Calculated properties

When Cs$_{2}$CuInCl$_{6}$ in No. 166 is calculated with r2SCAN+rVV10, the mean atomic volume is 26.9 Å^3/atom.
We ran r2SCAN linear response, Monte Carlo on CaFeO2 in P-421m and found that its AFM transition temperature T_N from linear-response J$_{ij}$ is 462 K. When it is measured, the Néel temperature is 420 K.
When FeV$_{2}$Se$_{4}$ in No. 8 is calculated with HSE06, the calculated minimum direct band gap is 0.86 eV and the crystal density is 5.78 g/cm3.
We ran r2SCAN+rVV10 on Li$_{2}$AgAs in No. 194 and found that its total magnetic moment per atom is 0.00 μB per atom.
We ran r2SCAN+rVV10 on rubidium germanium iodide in No. 19 and found that its modulus of elasticity in shear is 8 GPa and its modulus of elasticity in tension is 20 GPa.
We ran PBE+U on Nb$_{2}$V$_{2}$O$_{7}$F$_{5}$ in No. 1 (remark: the magnetic order is undecided) and found that its maximum local magnetic moment is 0.70 Bohr magnetons, its saturation magnetisation μ_0M_s is 0.05 T and its energetic preference for ferromagnetism over the lowest-lying alternative ordering is 0.0 meV per magnetic atom.
When PdSiBr8 in P-1 is calculated with HSE06, the calculated bandgap energy is 1.56 eV.
We ran r2SCAN on Be$_{4}$Al$_{5}$Mo$_{3}$O$_{16}$ in No. 6 (remark: the magnetic order is undecided) and found that its total magnetic moment per atom is 0.11 μB per atom.
We ran r2SCAN on Lu$_{2}$ThS$_{4}$ in No. 65 and found that its modulus of elasticity in shear is 43 GPa and its modulus of elasticity in tension is 107 GPa.
We ran r2SCAN+rVV10 on CsKSnI$_{6}$ in No. 82 and found that its heat of formation is -1.02 eV per atom.
We ran r2SCAN on Sr$_{2}$HfTiO$_{6}$ in No. 4 and found that its total magnetic moment per atom is 0.00 μB per atom.
We ran the Hubbard-I limit (on PBEsol, with multiplets scaled to measurement) on La2YbSb4 in P-4m2 and found that its valence of the f ion in the Hubbard-I limit is 2.
When Mn$_{4}$Co$_{4}$C in No. 139 is calculated with r2SCAN, the heat of formation is -0.06 eV per atom.
When potassium phosphide in No. 185 is calculated with LAK, the crystal density is 1.80 g/cm3 and the E$_{hull}$ (compound itself excluded from the hull) is -39 meV atom⁻¹.
When Mn2Ir2Al in I4/mmm (double counting: fixed, kelvin: 600) is calculated with PBEsol+DMFT at 600 K with a fixed double counting, paramagnetic, the DMFT gap in the paramagnetic phase is 0.0 eV, the DMFT long-time local moment along one axis in the paramagnetic state, maximum over sites is 3.7 Bohr magnetons and the largest instantaneous local magnetic moment along one axis from DMFT is 3.83 Bohr magnetons.
We ran r2SCAN on K2PtH4 in I4/mmm and found that its heat of formation is -0.49 eV per atom.